Computed values

formula; space group; system; method; remark; highest-frequency Γ mode without LO–TO splitting [cm^-1]; experimental value
CaCl2-type calcium bromide; -; ε_biax = +1.2% in the (100) plane; MACE-MPA-0 (machine-learned potential); without LO-TO splitting; 193; -
RuAl2; I4/mmm; -; PBE; without LO-TO splitting; 439; -
ZrNbZn2; Amm2; -; PET-OMat-S (machine-learned potential); without LO-TO splitting; 248; -
Nb2CSn MAX phase; P63/mmc; -; PET-OMat-S (machine-learned potential); without LO-TO splitting; 601; -
HgBr (mercurous bromide); I4/mmm; -; r²SCAN+D3(BJ); without LO-TO splitting; 210; highest zone-centre phonon 220 cm⁻¹ (Raman and infrared spectroscopy)
TiSiO4; P-421m; -; rigid-ion Morse (force field); without LO-TO splitting; 962; -
Mg5Zn2O7; I4/mmm; -; SevenNet-l3i5 (machine-learned potential); without LO-TO splitting; 551; -
CdZnTe2; P3m1; -; PET-MAD-S 1.6 (machine-learned potential); without LO-TO splitting; 174; -
TaB2 (tantalum diboride); P63/mmc; -; r²SCAN+rVV10; without LO-TO splitting; 894; -
Al4PAs2Sb; P3m1; -; PBEsol; without LO-TO splitting; 429; -
Li2LaCd; Fm-3m; -; PBE; without LO-TO splitting; 279; -
ordered W0.5Mo0.5O2; P-6m2; -1% uniaxial deformation along [1-100]; PET-MAD-S 1.6+D3(BJ) (machine-learned potential); without LO-TO splitting; 788; -
MoSe2 (molybdenum diselenide); -; nanosheet, biaxial in-plane strain ε = +1%; GFN1-xTB (tight binding); without LO-TO splitting; 298; -
RbLiFBr; R3m; -; SevenNet-l3i5+D3(BJ) (machine-learned potential); without LO-TO splitting; 310; -
WMoS2Se2; P-6m2; -; MACE-MPA-0+D3(BJ) (machine-learned potential); without LO-TO splitting; 424; -
TiS2 (titanium disulfide); P-3m1; ε_biax = +1.5% in the (0001) plane; LDA; without LO-TO splitting; 374; -
TiGe3O6; P4/mmm; -; SevenNet-l3i5 (machine-learned potential); without LO-TO splitting; 785; -
In2PAs; P-4m2; at 2 GPa; GFN1-xTB (tight binding); without LO-TO splitting; 346; -
cubic perovskite calcium hafnate; Pm-3m; -; r²SCAN; without LO-TO splitting; 636; -
Ga2GeSiO7; Cm; -; r²SCAN; without LO-TO splitting; 1062; -
MoSSe; -; sheet, -1% biaxial strain in its plane; GFN1-xTB (tight binding); without LO-TO splitting; 382; -
TiWMoAl; F-43m; -; PBE; without LO-TO splitting; 326; -
paraguanajuatite (bismuth selenide); -; -; PBE+D3; without LO-TO splitting; 178; highest zone-centre phonon 173 cm⁻¹ (Raman)
K2NiO2; I4/mmm; -; SevenNet-l3i5 (machine-learned potential); without LO-TO splitting; 844; -